Experiment gives Al2SiO5 (P-1) a volume of 9.19 Å³/atom (diffraction). When Al₂SiO₅ (Cmcm, No. 63) is calculated with HSE06, the volume is 9.2 Å³/atom.
We ran BEEF-vdW on 1T''-VTe₂ (-1% (010) biaxial strain) and found that its volume is 25.3 Å³/atom.
We ran r2SCAN on ordered Hf₀.₅Ti₂.₅Sn₂ (P4/m, No. 83) and found that its volume is 19.8 Å³/atom.
Experiment gives C22H12S4 (P-1) at ambient pressure a volume of 10.92 Å³/atom (93 K, diffraction). We ran rVV10 on C₂₂H₁₂S₄ (P1̄, No. 2) (4 GPa) (remark: doubtful: the cell isn't fully relaxed) and found that its volume is 9.3 Å³/atom.
When Pd5In (Cmmm) is calculated with PET-OMAD-S (machine-learned potential), the volume is 15.2 Å³/atom.
We ran PET-OMat-S (machine-learned potential) on MnFePt2Ni2 (P2) (remark: doubtful) and found that its volume is 13.0 Å³/atom.
When Fe₇Sn₇F₃₄ (C2/m, No. 12) is calculated with MACE-MPA-0 (machine-learned potential) (remark: not the ground state), the volume is 15.3 Å³/atom.
When Nb₄VB₆ (Cmmm, No. 65) is calculated with SOGGA11, the volume is 10.6 Å³/atom.
We ran rigid-ion Morse (force field) on SnSiO4 (Cc) (remark: doubtful: it relaxed to a cell whose proportions differ from the given one's by over 8%) and found that its volume is 16.5 Å³/atom.
When HfZrSnTe₆ (P3m1, No. 156) (-0.8% (112̄0) biaxial strain) is calculated with rev-vdW-DF2, the volume is 30.5 Å³/atom.
We ran r2SCAN on VCo₄Al₃ (P4/mmm, No. 123) and found that its volume is 11.5 Å³/atom.
We ran r2SCAN on PuRu3C (Pm-3m) and found that its volume is 14.3 Å³/atom.